First-principles data

According to DFT-HSE06, Mg2PN3 (#36) (uniaxial strain ∥ [010]: -2.4%) has a mean atomic volume of 11 Å3/atom. In experiments on unstrained Mg2PN3 (Cmc21), the volume is 10.87 Å³/atom (diffraction).
According to SevenNet-0 (machine-learned potential), Y2W (#139) (at 4 GPa) has a mean atomic volume of 26 Å3/atom.
According to PET-OMat-S+D3(BJ) (machine-learned potential), C8H28F6N2O4V2 (#2) (at 2 GPa) has a mean atomic volume of 8 Å3/atom.
At the rMS-RPBEl level, In2BiS (#166) shows a mean atomic volume of 27 Å3/atom.
According to DFT-r2SCAN, ScPdSn (#189) (uniaxial strain ∥ [0001]: -2%) has a mean atomic volume of 19 Å3/atom.
According to PET-OMat-S (machine-learned potential), Ti4CoAl3 (Cm) (-0.5% biaxial strain in the (001) plane) has a mean atomic volume of 15 Å3/atom.
According to SevenNet-0+D3(BJ) (machine-learned potential), HoSCl (#59) (uniaxial strain ∥ [001]: -0.75%) has a mean atomic volume of 25 Å3/atom.
According to PET-OMat-S+D3(BJ) (machine-learned potential), Hf2SnS2Se4 (#156) has a mean atomic volume of 24 Å3/atom.
At the DFT-r2SCAN level, WRuCu (#107) shows a mean atomic volume of 14 Å3/atom.
According to PET-MAD-S 1.6 (machine-learned potential), Nb2MoO8 (#35) (uniaxial strain ∥ [010]: -2.4%) has a mean atomic volume of 14 Å3/atom.
At the DFT-HSE06 level, NpNi2 (#227) shows a mean atomic volume of 15 Å3/atom. Experiment gives it a volume of 14.90 Å³/atom (diffraction).
At the EAM (force field) level, MoPd7Pt (Imm2) shows a mean atomic volume of 15 Å3/atom.
At the DFT (LDA) level, NiAl2 (#12) (biaxial ε∥ = -1.5%, (100) plane) shows a mean atomic volume of 13 Å3/atom.
At the DFT-HSE06 level, Co2Pt2Cu3 (#12) shows a mean atomic volume of 13 Å3/atom.
According to DFT-PBEsol, Ir2Co8NiPt (#5) has a mean atomic volume of 12 Å3/atom.
At the r2SCAN+D3(BJ)-ATM level, Zr2C (#164) shows a mean atomic volume of 17 Å3/atom.
At the DFT-PBEsol level, Cr2WCo5 (#65) shows a mean atomic volume of 11 Å3/atom.
According to DFT-PBEsol, Au2GeSe3 (P31m) has a mean atomic volume of 25 Å3/atom.
According to SCAN, NbInF3 (#221) has a mean atomic volume of 16 Å3/atom.
According to DFT-PBEsol, VPd4Au3 (Fmmm) has a mean atomic volume of 15 Å3/atom.
According to rev-vdW-DF2, SnSb4Se7 (P-3m1) has a mean atomic volume of 27 Å3/atom.
At the PET-OMat-S (machine-learned potential) level, HfZrNb4Mo2C6 (#6) shows a mean atomic volume of 13 Å3/atom.
According to DFT-PBEsol, Hf6ZrTiN2 (#139) has a mean atomic volume of 17 Å3/atom.
According to DFT-r2SCAN, Hg4Se3Te (R3m) has a mean atomic volume of 31 Å3/atom.